Task: estimate the DFT (PBEsol) result for CsRbFCl [P4/mmm].
Answer: formation energy -2.2 eV per atom

Task: estimate the PET-OMat-S (machine-learned potential) result for cubic Sr2SmIn [Fm-3m, #225] (remark: without LO-TO splitting).
Answer: highest zone-center phonon frequency 105 cm⁻¹

Task: estimate the DFT-LDA result for tetragonal YScInN3 [I4mm, #107].
Answer: hole mass (harmonic mean over directions) 0.379 m_e

Q: What does WC give for TiSiO4 [Cmmm] (-0.75% uniaxial strain along [100])?
A: The calculated band gap is 1.0 eV.

Q: What does DFT (PBE) give for tetragonal Ca2TiSnO6 [P4/mmm, #123] (remark: doubtful)?
A: The hole mass (harmonic mean over directions) is 1.187 m_e.

Q: What does DFT (PBEsol) give for In7AlP3Sb5 [P3m1] (+2.4% biaxial strain in the (0001) plane)?
A: The energy relative to the unstrained cell is 9.603 meV/atom and the mean in-plane stress, positive in tension is 2.276 GPa.

Task: estimate the BLYP result for a sheet of SnPtS4 (+3% uniaxial strain along a shortest lattice vector, other dimensions held).
Answer: mean electron effective mass 0.63 electron masses

Q: What does r2SCAN meta-GGA give for cubic SrSnTi2O6 [Fm-3m, #225]?
A: The mean electron effective mass is 0.65 electron masses.

Q: What does DFT (PBE) give for rhombohedral Li6SbBi [R-3m, #166]?
A: The calculated smallest direct gap is 1.180 eV.

Task: estimate the CHGNet 0.3.0 (machine-learned potential) result for layered perovskite KLaTiO4 (under biaxial strain of +2% in the (001) plane).
Answer: volume 15 Å³ per atom
When unstrained KLaTiO4 (P4/nmm) is measured, the volume is 14.20 Å³/atom (298 K, diffraction).

Q: What does PBE+D3(BJ) give for Bi2Sb2S3Se3 [R3m] (+0.5% uniaxial strain along [1-100])?
A: The mean transverse strain is -0.166 %.

Q: What does r²SCAN+D3(BJ) give for monoclinic Sb2GaP2As [Cm, #8] (remark: doubtful: it includes the strain energy of another functional's geometry)?
A: The formation energy is 0.1 eV per atom.